Computed values

| formula | symmetry | system | functional | calculated band gap [eV] | experimental value |
|---|---|---|---|---|---|
| Ru₂CuAl | P4mm | - | DFT (PBEsol) | 0.00 | - |
| Pb₂Ge₃SeTe₄ | Imm2 | - | r2SCAN meta-GGA | 0.64 | - |
| DyRh₂PtB | P4/mmm | - | HSE06 hybrid DFT | 0.00 | - |
| LuPd₂Si₂ | I4/mmm | - | HSE06 hybrid DFT | 0.00 | band gap 0 eV (a metal, no gap) |
| Be2SeTe | I-42d | - | PBE0 | 3.62 | - |
| Sb2S2Te | R-3m | +1.5% biaxial strain in the (0001) plane, other dimensions held | DD-r2SCANH | 1.00 | - |
| Mg₄SeTe₃ | P4̄m2 | - | PBEsol+D3 | 2.09 | - |
| InGa₃P₂As₂ | Pm | lattice fixed to that of InGa₃P₂Sb₂ | HSE03 | 0.27 | - |